Simulation summary

Task: estimate the MACE-MPA-0 (machine-learned potential) result for germanium(IV) oxide [C2/c].
Answer: V/N 14 Å³ per atom
As measured, GeO2 (P42/mnm) has a volume of 9.26 Å³/atom (diffraction).

Task: estimate the r2SCAN meta-GGA result for Ni2Zr2GeSi [P4mm].
Answer: V/N 15 Å³ per atom

Task: estimate the SCAN+rVV10 result for VZrS3Se [P3m1].
Answer: V/N 21 Å³ per atom

Q: What does r2SCAN+rVV10 give for 1T-palladium diselenide?
A: The V/N is 20 Å³ per atom.
As measured, PdSe2 (Pbca) has a volume of 21.20 Å³/atom (diffraction).

Q: What does PET-MAD-S 1.6 (machine-learned potential) give for Mg2LiNaI6 [Cm]?
A: The V/N is 37 Å³ per atom.

Q: What does MACE-MPA-0 (machine-learned potential) give for RbKAuAs [P21/m] (-2.25% biaxial strain in the (010) plane)?
A: The V/N is 32 Å³ per atom.

Task: estimate the HISS result for In2LaCsBr6 [R3].
Answer: V/N 44 Å³ per atom

Q: What does PET-OMAD-S+D3(BJ) (machine-learned potential) give for GaIn3Se2S2 [Cm] (6 GPa)?
A: The V/N is 20 Å³ per atom.

Task: estimate the GGA-PBEsol result for SnZnCd [P63mc].
Answer: V/N 22 Å³ per atom

Q: What does HSE06 hybrid DFT give for GaSrP [P4/nmm]?
A: The V/N is 27 Å³ per atom.

Q: What does MACE-MPA-0 (machine-learned potential) give for Tl2AgKO2 [Cm]?
A: The V/N is 24 Å³ per atom.

Task: estimate the HSE06 hybrid DFT result for HgZnCuBSe4 [I-4].
Answer: V/N 21 Å³ per atom

Task: estimate the SCAN result for TaW3Si8 [Pmmm].
Answer: V/N 14 Å³ per atom

Task: estimate the r2SCAN meta-GGA result for TiHf3C2N2 [P4mm].
Answer: V/N 12 Å³ per atom

Task: estimate the DFT-LDA result for Ga2Ca3O6 [I4/mmm].
Answer: V/N 12 Å³ per atom

Q: What does SCAN+rVV10 give for B3As2Sb [P3m1]?
A: The V/N is 15 Å³ per atom.

Task: estimate the PET-OMat-S (machine-learned potential) result for Sn8AuAgIr2 [I4/mmm].
Answer: V/N 24 Å³ per atom

Task: estimate the PBEsol+U result for CdBaOS [P63mc].
Answer: V/N 23 Å³ per atom

Task: estimate the r2SCAN-L result for pyrite-type GeN2.
Answer: V/N 9 Å³ per atom

Task: estimate the r2SCAN meta-GGA result for InNbCu4 [F-43m].
Answer: V/N 14 Å³ per atom

Q: What does GGA-PBEsol give for Cu6NiRh [P4/mmm]?
A: The V/N is 12 Å³ per atom.

Q: What does MACE-MPA-0 (machine-learned potential) give for NiCoSc4Mg4 [Cmmm]?
A: The V/N is 20 Å³ per atom.

Q: What does HSEsol give for AuPdCa2P2 [Amm2]?
A: The V/N is 20 Å³ per atom.

Q: What does HSE06 hybrid DFT give for double perovskite TaLa2NaO6 (biaxially strained by -2.4% in the (010) plane)?
A: The V/N is 14 Å³ per atom.